Simulation summary

Crystal, Symmetry, Functional, Remark, Result, experiment
CuFe₃S₅ (copper iron sulfide), P1, r²SCAN, -, largest atom-resolved magnetic moment 3.36 Bohr magnetons; magnetisation μ0M 0.00 T; energy advantage of parallel spin alignment over the best alternative arrangement -499 meV per magnetic atom, -
ordered Mg₀.₇₅Zn₀.₂₅O, P2/c, r²SCAN, -, total magnetic moment per atom 0.00 μB/atom, -
MgCrO₃ (magnesium chromium oxide), P1̄, r2SCAN+U, the magnetic order is undecided, largest atom-resolved magnetic moment 1.68 Bohr magnetons; magnetisation μ0M 0.48 T; energy advantage of parallel spin alignment over the best alternative arrangement 1 meV per magnetic atom, -
intermetallic GdPd₂Al₃, P6/mmm, r²SCAN, -, atomic volume 17.6 A^3/atom, volume = 17.60 Å³/atom (diffraction)
intermetallic LiCoGa₂, Fm3̄m, GGA-PBE, -, atomic volume 12.7 A^3/atom, -
M'-type TaEuO₄, -, r²SCAN, the magnetic order is undecided, total magnetic moment per atom 0.00 μB/atom, -
SiOCl₂, P1̄, r2SCAN+D4, -, formation energy -2.06 eV/atom, -
KAgCoTe2, Cccm, r2SCAN+rVV10, -, atomic volume 28.0 A^3/atom, -
K₂LiYF₆ (potassium lithium yttrium fluoride), Fm3̄m, r²SCAN, -, total magnetic moment per atom 0.00 μB/atom, -
SrSiB₂O₆, Ama2, GGA-PBE, -, atomic volume 11.1 A^3/atom, -
V₂H (vanadium hydride), P4₂/mmc, r²SCAN, -, atomic volume 10.0 A^3/atom, -
spinel Cr₂CdO₄, Fd3̄m, r2SCAN+rVV10, -, atomic volume 11.3 A^3/atom, volume = 11.34 Å³/atom (diffraction)
K₂CuFeCl₆ (potassium copper iron chloride), C2/m, r2SCAN+rVV10, -, computed E_gap 0.00 eV, -
intermetallic PrAu₄Zn, R3m, r²SCAN, -, formation energy -0.55 eV/atom, -
ThC₆ (thorium carbide), R3̄m, r²SCAN, -, density ρ 6.63 g cm⁻³; energy relative to competing phases 146 meV atom⁻¹; energy of cohesion 7.40 eV/atom; DOS(EF) 0.24 per eV per atom, -
Sr₃MnTe₄ (strontium manganese telluride), R3̄m, r2SCAN+rVV10, -, shear modulus μ 21 GPa; Young's modulus E 55 GPa, -